DFT results

Experiment gives RbCo2Se2 (I4/mmm) an ordered moment of 0.59 μB (single crystal, for Co, SQUID-VSM magnetisation). With DFT-LDA, we obtain for RbCo2Se2 (I4/mmm, no. 139) a density of states within about 0.2 eV of the Fermi level of 0.880 states/eV per atom, a spin polarisation near the Fermi level of 28.24 %, a largest spin moment on one atom of 0.630 μB, a magnetocrystalline anisotropy (positive for an easy axis) of -0.167 meV/atom, a magnetocrystalline anisotropy per volume (positive for an easy axis) of -1.417 MJ/m³ and an orbital moment of the most magnetic element of 0.017 μB. With r2SCAN meta-GGA, we obtain for VPt7 (Fm-3m, no. 225) a density of states within about 0.2 eV of the Fermi level of 1.278 states/eV per atom, a spin polarisation near the Fermi level of 28.88 % and a largest spin moment on one atom of 1.964 μB. Calculations on NdPd2Pb2 (I4/mmm, no. 139) with DFT (PBEsol) (remark: not the ground state; doubtful: the run may have ended in a false, metastable or unconverged electronic or spin state) yield a density of states within about 0.2 eV of the Fermi level of 3.948 states/eV per atom and a spin polarisation near the Fermi level of 83.92 %. Calculations on CuHfN2 (I41/amd, no. 141) with TM yield a density of states within about 0.2 eV of the Fermi level of 0.349 states/eV per atom. With rMS-RPBEl, we obtain for NbAu2 (P6/mmm, no. 191) a density of states within about 0.2 eV of the Fermi level of 0.316 states/eV per atom and a mean Fermi velocity of 6.264 10⁵ m/s. Calculations on ordered Hf1.5Ti0.5Cu3 (Amm2, no. 38) (using the Hf3TiPt6 cell parameters) with r2SCAN meta-GGA yield a density of states within about 0.2 eV of the Fermi level of 0.577 states/eV per atom, a spin polarisation near the Fermi level of 0.79 % and a largest spin moment on one atom of 0.946 μB. With DFT (PBEsol), we obtain for Ta2Co (I4/mcm, no. 140) (uniaxial strain ∥ [110]: +3%, transverse dimensions constant) (remark: doubtful: the average over energy may be far from the value at the Fermi level itself, and can even change the other way) a density of states within about 0.2 eV of the Fermi level of 0.876 states/eV per atom. Calculations on BaPdZn3 (Pm-3m, no. 221) with LAK yield a density of states within about 0.2 eV of the Fermi level of 0.423 states/eV per atom. Calculations on PdAuBi2 (P-3m1) (at 2 GPa) with WC yield a density of states within about 0.2 eV of the Fermi level of 0.434 states/eV per atom, a mean Fermi velocity of 7.350 10⁵ m/s, a shear modulus (Hill average) of 23.82 GPa, a Young's modulus (Hill average) of 66.36 GPa, an elastic constant C11 of 128.9 GPa and an elastic constant C12 of 101.7 GPa. With r2SCAN meta-GGA, we obtain for CuAl8 (I4/mmm, no. 139) (using the NbAl8 cell parameters) a density of states within about 0.2 eV of the Fermi level of 0.314 states/eV per atom. With DFT (PBEsol), we obtain for Nb4ZnC2As (P-6m2) (+1.5% biaxial strain in the (0001) plane) a density of states within about 0.2 eV of the Fermi level of 0.345 states/eV per atom, an energy relative to the unstrained cell of 5.705 meV/atom and a mean in-plane stress, positive in tension of 4.645 GPa. With DFT (PBEsol), we obtain for CuSi2 (Fm-3m) a density of states within about 0.2 eV of the Fermi level of 0.370 states/eV per atom, a mean Fermi velocity of 10.67 10⁵ m/s, an elastic constant C11 of 134.1 GPa, an elastic constant C12 of 106.8 GPa and an elastic constant C44 of -14.67 GPa.